DFT (r2SCAN) gives CaCo2O4 in Pmmn a density of 4.95 g/cm³, an energy above competing phases of 70 meV/atom and a cohesive energy of 5.15 eV/atom.
the study of doping limits (r²SCAN+rVV10, against HSE06's band edges) predicts that LiBaSb in Pnma has a p-type doping limit above the valence-band top of -0.81 eV and a n-type doping limit below the conduction-band bottom of -0.51 eV.
r²SCAN gives InSe doped to 10^17.45 cm⁻³ with zinc and grown at 650 °C with the anion chemical potential a fraction 1 of the way from the anion-poor to the anion-rich limit (remark: in holes, at the solubility limit) a log10 of the doping limit per cm³ of 17.19.
r²SCAN+rVV10 predicts that AlSbO4 in P21212 has a volume of 10.0 Å³ per atom.
r²SCAN+rVV10 gives CaRuP in P4/nmm a volume of 18.2 Å³ per atom.
As measured, SrSi2B2O8 (Pnma) has a volume of 11.08 Å³/atom (diffraction). DFT (r2SCAN) gives pekovite (SrSi2B2O8) a volume of 11.1 Å³ per atom.
PBEsol predicts that Si: the Si(001) surface with 1 Si and 4 H added, structure 51d815 has an energy from the start of 0.62 eV.
RPBE predicts that the (010) Mg2Cu2GaAl surface in Cmcm has an adsorption energy of H by RPBE of 0.00 eV, an adsorption energy of CH3 by RPBE of 1.13 eV and an adsorption energy of H less that of CH3 by RPBE of -1.12 eV.
r²SCAN+rVV10 predicts that AcAlN2 in P3121 has an energy of formation of -1.57 eV per atom.
DFT (r2SCAN) predicts that Sr4Al6O12Te sodalite has a theoretical least direct gap of 3.28 eV.
DFT (r2SCAN) gives Cu2ZrGeS4 in C2/m an energy of formation of -0.81 eV per atom.
DFT (r2SCAN) predicts that Ni24Si8C in P4/mmm (no spin) has an energy of formation of -0.33 eV per atom.
HSE06+D3 gives Pb2BeO3 in P321 a volume of 18.2 Å³ per atom.
r²SCAN+rVV10 predicts that PbMgCl6 in R3 has a net moment of 0.00 μB per atom.
RPBE gives Pt3Au/Pt(111) at 400 °C and 100 Pa (remark: counted from water less hydrogen) an energy of adsorbed O of 1.47 eV.
r²SCAN+rVV10 gives the (110) surface of SrPtBe in P213 a surface energy of 0.95 J/m².